- KCo$_{2}$Se$_{2}$ [I4/mmm, No. 139], at 1.5 GPa: DFT-LDA computed band gap 0.0 eV
- Li$_{2}$PdH$_{4}$ [I4/mmm, No. 139]: DFT-LDA computed band gap 1.0 eV
- LaPbAlNbO$_{6}$ [F-43m, No. 216]: DFT-LDA computed band gap 0.0 eV
- Al4SbAs3 [P-43m], +1.5% biaxial strain in the (001) plane: GW (G0W0@PBE) computed band gap 1.2 eV
- InAlPAs [P3m1, No. 156]: HSE computed band gap 1.4 eV
- Cu$_{2}$Al$_{2}$SSe$_{3}$ [C2, No. 5]: DFT-LDA computed band gap 1.2 eV
- TiWS$_{3}$Se [P3m1, No. 156]: optB88-vdW computed band gap 0.0 eV
- SnSi$_{3}$CGe$_{3}$ [Pm, No. 6], +3% biaxial strain in the (001) plane: SCAN computed band gap 0.0 eV
- Sn3ZnO4 [Pmm2], -2.25% biaxial strain in the (001) plane: HSE06@PBE computed band gap 0.6 eV
- cubic PbHfO$_{3}$: HSE computed band gap 3.5 eV [experiment: PbHfO3 (perovskite, Pbam): band gap = 3.4 eV (optical measurement)]
- YSc2N3 [P-3m1]: PW91 (remark: doubtful: so small a gap may close between the k-points) computed band gap 0.0 eV
- Zr3Si5C8 [P-4], +1.5% biaxial strain in the (100) plane, other dimensions held: HSE06@PBE computed band gap 1.2 eV
- Ag$_{2}$NiSn [Pm, No. 6], +2.25% biaxial strain in the (001) plane, other dimensions held: PW91 computed band gap 0.0 eV
- Ta$_{3}$Nb$_{3}$Si$_{4}$ [Amm2, No. 38], -0.8% biaxial strain in the (001) plane: GGA-PBEsol computed band gap 0.0 eV
- Na$_{3}$LiFe$_{4}$Se$_{8}$ [P1, No. 1]: GGA-PBE computed band gap 0.5 eV
- Ga$_{2}$Al$_{2}$SbAs$_{3}$ [Fmm2, No. 42]: HSE06@PBE computed band gap 1.2 eV
- WMo2N3 [P-6m2], +1% biaxial strain in the (11-20) plane: r²SCAN computed band gap 0.0 eV
- MgCdGe$_{2}$O$_{6}$ [R3, No. 146]: HSE06@PBE computed band gap 3.9 eV
- L12 Pt3Ga [Pm-3m]: BLYP computed band gap 0.0 eV
- MgZn$_{2}$O$_{3}$ [Cmc2$_{1}$, No. 36]: r²SCAN computed band gap 2.0 eV [experiment: MgZn2O3 (alloy, P63mc): band gap = 3.99 eV (film, optical transmission)]
- YScB2O6 [R-3], +2% biaxial strain in the (0001) plane: GGA-PBE computed band gap 4.4 eV
- CuAlW$_{2}$O$_{8}$ [P2, No. 3]: GGA-PBEsol computed band gap 0.8 eV
- CdZn3O4 [Cm], +2% uniaxial strain along [100]: PBE+D3(BJ) computed band gap 0.4 eV [experiment: CdZn3O4 (alloy, P63mc): band gap = 2.46 eV (film, near-band-edge luminescence)]
- wurtzite GaN: LDA (VWN) computed band gap 2.1 eV [experiment: band gap = 3.39 eV (bulk)]
- beta-Li$_{3}$N, +0.75% biaxial strain in the (10-10) plane: r2SCAN+D3(BJ) computed band gap 1.8 eV [experiment: unstrained Li3N (P6/mmm): band gap = 2.2 eV (300 K)]
- Ag$_{3}$CuIn$_{8}$ [C222, No. 21], -2.4% uniaxial strain along [100]: PBE+D3(BJ) computed band gap 0.0 eV
- Ta$_{4}$BC [I422, No. 97], +4.5% shear strain between [001] and [100]: GGA-PBE computed band gap 0.0 eV
- SnSi$_{3}$ [P3m1, No. 156], -0.8% uniaxial strain along [11-20]: DFT-LDA computed band gap 0.0 eV
- YScAlN$_{3}$ [Imm2, No. 44]: GW (G0W0@PBE) computed band gap 1.4 eV
- Ge2SbGaTe5 [P3m1], -1.5% biaxial strain in the (0001) plane: GGA-PBE computed band gap 0.0 eV
- TlInClBr [P4mm], +2% uniaxial strain along [001], other dimensions held: DFT-LDA computed band gap 1.0 eV
- w-AlN, +2.4% shear strain between [0001] and [11-20]: DFT-LDA computed band gap 4.3 eV [experiment: unstrained AlN (P63mc): band gap = 6.02 eV (298 K, direct)]